DFT results

Formula, Space group, Method, Atomic volume [Å3/atom], observed
CaO₃Zn₂, "Pmn2₁, orthorhombic", r2SCAN meta-GGA, 12.5, -
PdS₂Ti, "C2/m, monoclinic", r2SCAN+rVV10, 16.9, -
GePt₅Ti, "P4/mmm, tetragonal", r2SCAN meta-GGA, 15.7, -
AlOs₃Tc₄, "P1̄, triclinic", r2SCAN meta-GGA, 14.1, -
In₃ScSe₆, "P3m1, trigonal", r2SCAN+rVV10, 26.9, -
Mn4B, Pm-3m, r2SCAN meta-GGA, 13.1, -
MnO₅Sr₂Y, "P2₁/m, monoclinic", r2SCAN+U, 14.3, -
SrFeSi, P-6m2, r2SCAN meta-GGA, 23.7, -
CaLaMgO₆Ta, "P2₁, monoclinic", r2SCAN meta-GGA, 12.3, -
C₂MoV, "R3̄m, rhombohedral", r2SCAN meta-GGA, 9.7, -
AlAs₃Zn₃, "Cm, monoclinic", r2SCAN+rVV10, 20.7, -
Pt3P7, P21/c, r2SCAN+rVV10, 15.6, -
Co₂Mo₂Si₂Zr₃, "P2₁, monoclinic", r2SCAN meta-GGA, 15.9, -
BaBe5P4, I-4m2, r2SCAN meta-GGA, 15.6, -
Ba2La2NiAs4, P21/c, r2SCAN meta-GGA, 30.1, -
FeLa₂Te₄, "I4/mmm, tetragonal", r2SCAN+rVV10, 28.9, -
AsO₆Sc₃, "P3, trigonal", r2SCAN+rVV10, 13.0, -
InMo₂N₅Th, "R3, rhombohedral", r2SCAN+rVV10, 13.2, -
IrRh₂V, "P4/mmm, tetragonal", r2SCAN meta-GGA, 13.6, -
At₃O₄P, "Fdd2, orthorhombic", r2SCAN+rVV10, 27.7, -
C₂V₃, "C2/m, monoclinic", r2SCAN meta-GGA, 10.3, -
FeBe3, Pmmn, r2SCAN meta-GGA, 8.3, -
WSb2Se5, P1, r2SCAN+rVV10, 26.1, -
PrCoO3, R-3c, r2SCAN+U, 11.0, PrCoO3 (Pm-3m): volume 10.80 Å³/atom (diffraction)